ordered Pb2Cu2Te0.5S0.5Se2 (space group P-1, triclinic); HSE06 hybrid DFT; calculated E$_{g}$^dir 0.776 eV
KSeO4 (space group P-1), +1.5% uniaxial strain along [100]; HSE06 hybrid DFT; calculated E$_{g}$^dir 5.702 eV; total energy per atom referenced to zero strain 0.125 meV atom⁻¹; uniaxial tensile stress (negative in compression) 0.241 GPa
MgPbPF (space group P4/nmm, #129), on the lattice of BaMgPF; GLLB-SC; calculated E$_{g}$^dir 2.256 eV
stannite SnZnCu$_{2}$Se$_{4}$, +2.25% shear strain between [110] and [001]; HSE06 hybrid DFT; calculated E$_{g}$^dir 0.606 eV [experiment: unstrained SnZnCu2Se4 (I-4): band gap = 1.0 eV]
AlGa$_{3}$P$_{2}$As$_{2}$ (space group Fmm2, #42), +1.5% biaxial strain in the (100) plane; PBEsol+D3; calculated E$_{g}$^dir 1.133 eV
Zn$_{3}$CdSe$_{2}$Te$_{2}$ (space group R3m, #160); DD-r2SCANH; calculated E$_{g}$^dir 1.744 eV
BeHg$_{2}$STe$_{2}$ (space group I$\bar{4}$m2, #119); HSE06 hybrid DFT; calculated E$_{g}$^dir 0.904 eV
C$_{4}$Br$_{4}$S$_{3}$ (space group P$\bar{1}$, #2), at 2 GPa; r2SCAN+D3(BJ); calculated E$_{g}$^dir 1.483 eV
Ca3Sc3Si2TaO14 (space group P321); rSCAN; calculated E$_{g}$^dir 5.081 eV
RbAgC2 (space group P42/mmc); rMGGAC; calculated E$_{g}$^dir 3.105 eV
Sn$_{2}$TiS$_{6}$ (space group P$\bar{3}$1m, #162); HSE06 hybrid DFT; calculated E$_{g}$^dir 1.201 eV
Al$_{2}$CaTe$_{4}$ (space group I422, #97), +3% biaxial strain in the (110) plane; MS2; calculated E$_{g}$^dir 1.805 eV
paratellurite (TeO$_{2}$), -2% uniaxial strain along [001]; DD-r2SCANH; calculated E$_{g}$^dir 4.747 eV [experiment: unstrained TeO2 (alpha-TeO2 (paratellurite), P41212): smallest direct gap = 3.79 eV (powder, diffuse reflectance spectroscopy)]
Al2OTe2 (space group Imm2); HSEsol; calculated E$_{g}$^dir 3.243 eV; hole effective mass m$_{h}$* harmonically averaged over directions 1.227 m_e
Sc3GaAl3N7 (space group R3m); rSCAN; calculated E$_{g}$^dir 2.316 eV
AlInCu$_{2}$O$_{4}$ (space group P2/m, #10), +1% biaxial strain in the (100) plane; HSE06 hybrid DFT; calculated E$_{g}$^dir 2.155 eV
C$_{18}$H$_{14}$O$_{2}$S$_{2}$ (space group P$\bar{1}$, #2), at 1 GPa; HSE06+D3(BJ); calculated E$_{g}$^dir 1.726 eV; hole effective mass m$_{h}$* harmonically averaged over directions 1.578 m_e
AlBiO3 (space group C2/m), +2% biaxial strain in the (001) plane; HSE06 hybrid DFT; calculated E$_{g}$^dir 4.199 eV; median of the energy distribution of optical transitions 7.822 eV
Zn$_{6}$S$_{5}$Te (space group R3, #146); B3LYP; calculated E$_{g}$^dir 3.133 eV
PtZrS$_{4}$ (space group P2/m, #10), +0.5% uniaxial strain along [001]; HSE06+D3; calculated E$_{g}$^dir 1.879 eV; total energy per atom referenced to zero strain 0.118 meV atom⁻¹; uniaxial tensile stress (negative in compression) 0.441 GPa
SbPbF$_{7}$ (space group P$\bar{1}$, #2), at 4 GPa; HSE06 hybrid DFT; calculated E$_{g}$^dir 5.367 eV; hole effective mass m$_{h}$* harmonically averaged over directions 2.642 m_e
AlCuTe$_{2}$ (space group I$\bar{4}$2d, #122), -0.75% uniaxial strain along [001]; B3LYP; calculated E$_{g}$^dir 2.523 eV [experiment: unstrained AlCuTe2 (I-42d): band gap = 2.06 eV (approximate)]
Zr4Rh4SbAs3 (space group P-43m), -1.5% uniaxial strain along [001]; HSE06 hybrid DFT; calculated E$_{g}$^dir 1.690 eV; hole effective mass m$_{h}$* harmonically averaged over directions 0.338 m_e; total energy per atom referenced to zero strain 2.198 meV atom⁻¹; uniaxial tensile stress (negative in compression) -2.412 GPa
Ga$_{3}$Tl$_{3}$Se$_{4}$Te$_{2}$ (space group Cm, #8); HSE06+D3(BJ); calculated E$_{g}$^dir 0.256 eV
Zn$_{4}$HgS$_{3}$Se$_{2}$ (space group Imm2, #44), +2.4% biaxial strain in the (100) plane, other dimensions held; HSE06 hybrid DFT; calculated E$_{g}$^dir 1.781 eV; total energy per atom referenced to zero strain 11.51 meV atom⁻¹; average in-plane normal stress (+ tensile, − compressive) 3.410 GPa
Cd$_{2}$Mg$_{2}$RbKCs$_{2}$Sb$_{4}$ (space group Fmm2, #42); M11; calculated E$_{g}$^dir 4.896 eV
GaIn$_{2}$PAs$_{2}$ (space group Imm2, #44); PBEsol0; calculated E$_{g}$^dir 1.356 eV
CuKSe (space group P6$_{3}$/mmc, #194); TASK; calculated E$_{g}$^dir 1.488 eV
Sc$_{2}$Na$_{2}$As$_{2}$O (space group I4/mmm, #139), +3.6% uniaxial strain along [001]; HSE06 hybrid DFT (remark: doubtful); calculated E$_{g}$^dir 0.281 eV
SrZrBiSbO8 (space group Cm); WC; calculated E$_{g}$^dir 0.303 eV
SrSiCl$_{6}$ (space group Fm$\bar{3}$m, #225), on the lattice of BaSiCl6; HSE06 hybrid DFT; calculated E$_{g}$^dir 3.806 eV
TiSOCl6 (space group P-1); HSEsol; calculated E$_{g}$^dir 3.694 eV